Simulation summary

Task: estimate the HSEsol result for tetragonal KN3.
Answer: calculated band gap 5.53 eV

When As2S3 (P21/c) is measured, the band gap is 2.7 eV (monoclinic alpha (orpiment), optical absorption).
Task: estimate the QSGW result for orpiment (As2S3) (on the r2SCAN+rVV10 structure).
Answer: calculated band gap 3.40 eV

Experiment gives FeSi2 (Cmce) a band gap of 0.86 eV (β, quasidirect).
Task: estimate the PBE+D3 result for orthorhombic FeSi2 [Cmce, no. 64].
Answer: calculated band gap 0.79 eV

As measured, TlBr (Pm-3m) has a band gap of 2.7 eV.
Task: estimate the HSE06 result for CsCl-type TlBr [Pm-3m, no. 221] (on the r2SCAN+rVV10 structure).
Answer: calculated band gap 2.46 eV

As measured, InYBa2Te5 (Cmc21) has a band gap of 1.36 eV (powder, diffuse reflectance).
Q: What does HSE06 give for orthorhombic InYBa2Te5 [Cmc21, no. 36] (on the r2SCAN+rVV10 structure)?
A: The calculated band gap is 1.40 eV.

Q: What does B3LYP give for fluorite-type SrF2?
A: The calculated band gap is 9.07 eV.

Q: What does G₀W₀@r²SCAN, plus r²SCAN's shift by spin-orbit coupling give for orthorhombic In2Ba2Se5 [Pbca, no. 61] (on the r2SCAN+rVV10 structure)?
A: The calculated band gap is 2.76 eV.

Task: estimate the PBE+D3 result for orthorhombic VAgK2S4 [Fddd, no. 70].
Answer: calculated band gap 1.30 eV

Experimentally, TeO2 (P41212) has a band gap of 3.58 eV (powder, 295 K, diffuse reflectance).
Task: estimate the QSGW result for paratellurite (TeO2) (on the r2SCAN structure).
Answer: calculated band gap 5.56 eV

Q: What does HSEsol give for trigonal Bi2Ba3TeO9 [P-3c1, no. 165]?
A: The calculated band gap is 3.00 eV.

When PdS2 (Pbca) is measured, the band gap is 0.8 eV (powder, upper end of quoted experimental range 0.7-0.8 eV).
Q: What does HSEsol give for orthorhombic PdS2?
A: The calculated band gap is 1.26 eV.

Task: estimate the HSE06 result for CsSbSe2 [P21/c] (on the r2SCAN+rVV10 structure).
Answer: calculated band gap 1.92 eV

Task: estimate the MS2 result for Cs2Sb [Pnma].
Answer: calculated band gap 0.55 eV

Experiment gives AuRbCl4 (C2/c) an optical gap of 2.37 eV (layered ABX4 type, monoclinic, powder absorption spectroscopy).
Task: estimate the r²SCAN+rVV10 result for monoclinic AuRbCl4 [C2/c, no. 15].
Answer: calculated band gap 2.15 eV

Task: estimate the G₀W₀@PBE result for orthorhombic NbCuCs2Se4 [Fddd, no. 70] (on the r2SCAN+rVV10 structure).
Answer: calculated band gap 2.85 eV

Q: What does B3LYP give for K3SbS4 [Cmc21]?
A: The calculated band gap is 3.55 eV.